Computed values

[PET-OMat-S (machine-learned potential)] AlInPSb (space group Pmm2), uniaxial strain ε = -1.2% along [001]: volume = 27.9 Å³/atom
[PBEsol] Al2NiCo (space group P4/mmm), (100)-plane biaxial strain: -1.2%: volume = 11.4 Å³/atom
[PBEsol] InS, sheet (remark: without LO-TO splitting): top optical phonon = 291 cm-1
[PBEsol] wurtzite MgO: bulk modulus = 114 GPa; vs experiment: MgO (Fm-3m): bulk modulus = 163.1 GPa (experimental value quoted from Sinogeikin and Bass)
[PBEsol] Ga2NiPt (space group P4/mmm), (001)-plane biaxial strain: +2.4%: strain normal to the (001) plane = -3.779 %
[MACE-MPA-0 (machine-learned potential)] Ag6TeSe5 (space group P3m1), (0001)-plane biaxial strain: -3%: volume = 26.2 Å³/atom
[PBE] TaSbO5 (space group Cmmm): energy of formation = -1.88 eV/atom
[PBEsol] Co9NbTaTi (space group P4mm), (001)-plane biaxial strain: +2%: density of states within about 0.4 eV of the Fermi level = 1.220 states/eV per atom
[SevenNet-0 (machine-learned potential)] Cu2SnS3 (space group Cc), -1.2% biaxial strain in the (001) plane: volume = 20.2 Å³/atom; vs experiment: unstrained Cu2SnS3 (Cc): volume = 20.06 Å³/atom (293 K, diffraction)
[HSE06@PBE] clausthalite (PbSe): computed band gap = 0.76 eV; vs experiment: band gap = 0.26 eV (NaCl type, at L)
[PET-OMAD-S (machine-learned potential)] Al2CuAg (space group P2/m), (001)-plane biaxial strain: +2.4%: lowest optical phonon at the zone centre (negative if imaginary) = 78.46 cm⁻¹
[LDA] PbGeO2 (space group P4/nmm): hole mass (harmonic mean over directions) = 2.028 m_e
[PET-OMAD-S (machine-learned potential)] Ag5CuSn2 (space group Pmm2): volume = 17.4 Å³/atom
[PBEsol] ordered Bi2Se1.5Te1.5 (space group C2): density = 7.904 g/cm³, mean distance to the nearest neighbour = 2.858 Å, lattice constant a = 11.08 Å, lattice constant b = 7.697 Å, lattice constant c = 7.486 Å, β of the conventional cell = 106.6 °
[PBEsol] hexagonal WN (space group P-6m2), (0001)-plane biaxial strain: +2%: density of states within about 0.2 eV of the Fermi level = 0.497 states/eV per atom, mean Fermi velocity = 7.106 10⁵ m/s, energy relative to the unstrained cell = 16.56 meV/atom, mean in-plane stress, positive in tension = 12.70 GPa
[GFN1-xTB (tight binding)] SnSi4C5 (space group Imm2), +1% biaxial strain in the (001) plane (remark: doubtful): hole mass (harmonic mean over directions) = 0.815 m_e